DFT results

Crystal	Symmetry	Case	Functional	Bulk modulus B [GPa]	expt.
rhombohedral ZnK4AsP	R3m, no. 160	-	PBE+D3	18	-
Pd2Si	Fm-3m	-	MACE-MPA-0 (machine-learned potential)	137	-
hexagonal Nb2TiCN2	P-6m2, no. 187	-	r2SCAN	291	-
trigonal molybdenum vanadium carbide MoVC	P3m1, no. 156	-	r2SCAN	260	-
tetragonal RhPtNiAl3 intermetallic	P4mm, no. 99	-	PET-OMat-S (machine-learned potential)	175	-
tetragonal strontium lead molybdenum oxide SrPbMo2O8	I-4, no. 82	-	PBEsol	73	-
delafossite ScCuO2	R-3m, no. 166	-	PBEsol	149	-
face-centered cubic Pb	-	-	PBEsol	49	bulk modulus = 46 GPa (fcc, 298 K)
zinc-blende ZnS	F-43m, no. 216	-	LDA	86	bulk modulus = 78 GPa (cubic, polycrystal, 293 K, isotropic average from single-crystal data)
hexagonal cadmium sulfide CdS	P6_3/mmc, no. 194	-	PET-OMAD-S (machine-learned potential)	78	CdS (P63mc): bulk modulus = 60.7 GPa
NaCl-type NaH	-	-	PBEsol	24	bulk modulus = 19 GPa (NaCl)
trigonal tantalum niobium silicide TaNbSi	P3m1, no. 156	-	MACE-MPA-0 (machine-learned potential)	150	-
B2 ZnY	Pm-3m, no. 221	-	PBE	62	bulk modulus = 62 GPa
tetragonal tantalum phosphide TaP	I4_1md, no. 109	-	PBEsol	221	bulk modulus = 225 GPa (synchrotron XRD in a diamond anvil cell)
cassiterite (SnO2)	-	under biaxial strain of -1.6% in the (001) plane	PBEsol	212	unstrained SnO2 (cassiterite (rutile structure), P42/mnm): bulk modulus = 212.3 GPa (298 K, adiabatic)
tetragonal NiCu2Zn intermetallic	P4/mmm, no. 123	-	PBEsol	169	-